Computed values

When GdNPr₂Se₃ (space group Pnma) is calculated with PBE+U, the ΔHf is -2.06 eV per atom. We ran non-SCC DFTB (tight binding) on O₂Si (space group Pna2₁) (uniaxial strain ε = +1.6% along [001]) and found that its lowest optical-branch frequency at the BZ center (negative for an imaginary mode) is 89.49 1/cm. When ordered Sn₀.₅Ge₁.₅SiN₄ (space group Pm) ((001)-plane biaxial strain: +1%) is calculated with PBE, the unit cell dimension a is 8.047 Å, the cell parameter along the b axis is 3.142 Å, the lattice constant c is 8.066 Å, the density ρ is 4.676 g/cm3, the average nearest-neighbour interatomic distance is 1.821 Å and the shortest N nearest-neighbour distance is 1.762 Å. When C15 Al₂Sc is calculated with PBE, the ΔHf is -0.49 eV per atom. As measured, Al2Sc (Fd-3m) has a formation enthalpy of -141.6 kJ/mol (reaction calorimetry). We ran PBE+D3(BJ) on MgSnO2 (space group P4mm) (at 6 GPa) and found that its volume is 14.8 A^3/atom. When Bi₂S₃ (space group R3̄m) is calculated with PET-OMAD-S+D3(BJ) (machine-learned potential), the volume is 24.1 A^3/atom. In experiments on Bi2S3 (Pnma), the volume is 24.91 Å³/atom (diffraction). We ran r2SCAN on fluorite CaF₂ (uniaxial strain ε = +1.5% along [110]) and found that its strain energy per atom is 0.772 meV atom⁻¹ and its σ (uniaxial, tension positive) is 1.522 GPa. We ran LDA on ordered Sn₀.₅Ge₀.₅ (space group I4̄m2) and found that its mean density of states in a window of roughly ±0.2 eV centred on EF is 0.424 states/eV per atom and its mean carrier speed at the Fermi energy is 12.81 10⁵ m/s. When cubic BaZrO3 (space group Pm-3m) (at 8 GPa, started as Amm2) is calculated with rigid-ion Morse (force field), the enthalpy difference with respect to the Pm3̄m structure is 0.00 meV atom⁻¹. We ran PBEsol on LuO₃Y (space group P3m1) (uniaxial strain ε = -0.5% along [112̄0]) and found that its unit cell dimension a is 3.600 Å, its lattice constant c is 5.747 Å, its density ρ is 8.064 g/cm3, its average nearest-neighbour interatomic distance is 2.225 Å, its shortest Lu nearest-neighbour distance is 2.140 Å and its mean strain normal to the load axis is 0.229 %. We ran PET-MAD-S 1.6 (machine-learned potential) on Ag₁₀BaLa (space group Pmmm) and found that its Voigt–Reuss–Hill shear modulus is 15.31 GPa and its VRH Young's modulus is 42.39 GPa. When BaPbZr2O6 (space group P4/mmm) is calculated with PBE, the stiffness matrix element C33 is 293.9 GPa, the stiffness matrix element C44 is 69.99 GPa, the Poisson's ratio (Voigt–Reuss–Hill average) is 0.271, the polycrystalline longitudinal elastic wave velocity vl is 6.160 km/s, the polycrystalline transverse sound velocity is 3.452 km/s and the Debye temperature ΘD from the average sound velocity is 464.9 K. We ran PBEsol on MgZn5O6 (space group Cm) and found that its hole eff. mass (directional harmonic avg.) is 0.578 m₀. When FeMn₃Si₄ (space group R3) (uniaxial strain ε = +2% along [0001]) is calculated with PBE, the mean density of states in a window of roughly ±0.2 eV centred on EF is 0.731 states/eV per atom, the electron spin polarization in an energy window around EF is -52.63 %, the largest local spin magnetic moment μ_spin is 0.895 μ_B, the strain energy per atom is 4.646 meV atom⁻¹ and the σ (uniaxial, tension positive) is 6.517 GPa. When ordered Ga₀.₇₅Al₀.₂₅P₀.₇₅As₀.₂₅ (space group Cm) ((010)-plane biaxial strain: +3%) is calculated with MACE-MPA-0 (machine-learned potential), the strain energy per atom is 18.86 meV atom⁻¹ and the average in-plane stress (tensile positive) is 4.527 GPa. When Pb₆SSe₂Te₃ (space group C2) ((100)-plane biaxial strain: +0.8%) is calculated with GFN1-xTB (tight binding), the strain energy per atom is 1.307 meV atom⁻¹ and the average in-plane stress (tensile positive) is 0.603 GPa.